Computed values

optB88-vdW gives Ru4Zn2GaGe (space group P4/mmm) a cell volume per atom of 14 Å3/atom.
DFT (r2SCAN) predicts that Ba7SrSi16 (space group #6) has a cell volume per atom of 29 Å3/atom.
optB88-vdW predicts that RbKMgCl4 (space group #107) has a cell volume per atom of 28 Å3/atom.
OFR2 predicts that TaSi (space group #62) (ε_[001] = +0.5%, uniaxial) has a cell volume per atom of 15 Å3/atom.
hybrid DFT (HSE06) predicts that In4Sb3Bi (space group P-43m) has a cell volume per atom of 36 Å3/atom.
hybrid DFT (HSE06) gives Rb4OBr2 (space group #139) a cell volume per atom of 37 Å3/atom. When it is measured, the volume is 36.52 Å³/atom (diffraction).
hybrid DFT (HSE06) gives B2In2PAs3 (space group #8) a cell volume per atom of 20 Å3/atom.
DFT (r2SCAN) gives antiperovskite Ca3SnO (ε_[111] = -1.5%, uniaxial) a cell volume per atom of 22 Å3/atom. Experiment gives unstrained Ca3SnO (Pm-3m) a volume of 22.59 Å³/atom (diffraction).
DFT (r2SCAN) predicts that CdHg2Zn2Te5 (space group #119) has a cell volume per atom of 33 Å3/atom.
hybrid DFT (HSE06) gives Ti4IrRh (space group P4/mmm) a cell volume per atom of 15 Å3/atom.
SevenNet-0+D3(BJ) (machine-learned potential) gives Cd2SeTe (space group #122) (P = 1.5 GPa) a cell volume per atom of 31 Å3/atom.
BLYP gives chalcopyrite magnesium silicon phosphide a cell volume per atom of 22 Å3/atom. As measured, it has a volume of 20.65 Å³/atom (diffraction).